AM05 run on CsB3O5 [P212121] finished: volume = 14.2 Å³/atom [measured: volume = 13.35 Å³/atom (diffraction)]
GGA-PBEsol run on 2H-MoSe2 finished: electronic permittivity = 13.4 [measured: electronic permittivity = 17.1 (2H, in the basal plane, infrared reflectivity)]
vdW-DF-cx run on NbFeSb [F-43m] finished: longitudinal speed of sound = 5.80 km/s, transverse speed of sound = 3.12 km/s, Debye temperature = 401 K [measured: Debye temperature = 375 K (polycrystal, calorimetric, C/T vs T² fit below 11 K)]
BEEF-vdW run on perovskite YTiO3 [Pnma] finished: elastic constant C33 = 274 GPa, elastic constant C44 = 69.5 GPa, elastic constant C66 = 91.6 GPa
vdW-DF-cx run on monoclinic H2 O7 Ti3 [C2/m, No. 12] finished: formation energy = -2.56 eV/atom
DD-r2SCANH run on hexagonal TbInO3 [P63cm, No. 185], based on the r2SCAN crystal structure (remark: 4f levels left out) finished: calculated least direct gap = 4.74 eV
SCAN run on tetragonal O1 Te1 Th1 [P4/nmm, No. 129] finished: lattice constant a = 4.130 Å, lattice constant c = 7.646 Å [measured: a = 4.118, c = 7.549 Å (PbFCl type)]
HSE06 with spin-orbit coupling run on monoclinic LaPO4, based on the r2SCAN crystal structure finished: calculated least direct gap = 7.61 eV [measured: band gap = 8.7 eV]
r2SCAN+D3 run on hexagonal Cl1 O12 P3 Pb5 [P63/m, No. 176] finished: calculated band gap = 3.81 eV
r2SCAN+rVV10 run on RbAuI3 [C2/m] finished: cohesive energy = 2.55 eV per atom
LAK run on B1 ZrC finished: elastic constant C33 = 460 GPa, elastic constant C44 = 165 GPa, elastic constant C66 = 165 GPa [measured: C44 = 160 GPa (rock salt (B1))]
an optimally tuned hybrid with spin-orbit coupling run on orthorhombic Ag2 Ba1 S4 Sn1 [I222, No. 23], based on the r2SCAN crystal structure finished: calculated least direct gap = 2.36 eV
optB88-vdW run on cubic Ru1 Se2 [Pa-3, No. 205] finished: formation energy = -0.42 eV/atom [measured: formation enthalpy = -162.1 kJ/mol, or -0.5599 eV/atom (298.15 K, static decomposition pressures)]
PBE0 run on M-type hexaferrite BaFe12O19 finished: calculated least direct gap = 3.91 eV
PBE+D3 run on 1T-CrTe2 (remark: D3 may have made this false) finished: volume = 24.1 Å³/atom
r2SCAN0 run on rock salt SrO finished: isotropic shear modulus = 62.2 GPa, isotropic Young's modulus = 154 GPa, isotropic Poisson's ratio = 0.239, elastic constant C11 = 191 GPa, elastic constant C12 = 52.0 GPa, elastic constant C13 = 52.0 GPa [measured: shear modulus = 59 GPa (cubic, polycrystal, 293 K), Young's modulus = 143 GPa (cubic, polycrystal, 293 K, isotropic average from single-crystal data), Poisson's ratio = 0.235 (isotropic average of measured elastic constants), C11 = 173 GPa, C12 = 45 GPa (NaCl type, single crystal, 298 K)]
HSE06 run on δ-AlO(OH) [Pmn21, No. 31] finished: volume = 7.0 Å³/atom [measured: volume = 7.05 Å³/atom (diffraction)]
revTPSS run on CsCl-type TlI [Pm-3m, No. 221] finished: calculated least direct gap = 2.04 eV [measured: TlI (Cmcm): band gap = 2.8 eV]
r2SCAN+rVV10 with independent particles and HSE06's gap run on zinc-blende CdTe [F-43m], on the r2SCAN+rVV10 structure (remark: at long wavelengths) finished: refractive index = 2.68, birefringence = 0.000 [measured: refractive index = 2.74 (single crystal, average index)]
r2SCAN+D3 run on orthorhombic B1 C1 Mo2 [Cmcm, No. 63] finished: longitudinal speed of sound = 8.37 km/s, transverse speed of sound = 4.82 km/s, Debye temperature = 732 K [measured: Debye temperature = 529 K (orthorhombic, polycrystal, calorimetric, computed per mole of Mo atoms, not per all atoms)]
HSE06+D3 run on pyrite-type NiSe2 [Pa-3, No. 205] (remark: D3 may have made this false) finished: formation energy = -0.60 eV/atom [measured: formation enthalpy = -109 kJ/mol (give or take 0.044, at 298 K)]
LDA run on α-BiTaO4 (remark: of the electrons alone, at long wavelengths) finished: refractive index = 2.46, birefringence = 0.103
AM05 run on Cr3Si-type Nb3Al finished: formation energy = -0.18 eV/atom [measured: formation enthalpy = -77 kJ/mol (powder, 298 K, Knudsen effusion vapour pressure)]
r2SCAN, harmonic run on sulvanite Cu3VS4 [P-43m] (remark: without LO-TO splitting) finished: highest zone-center phonon = 452 cm-1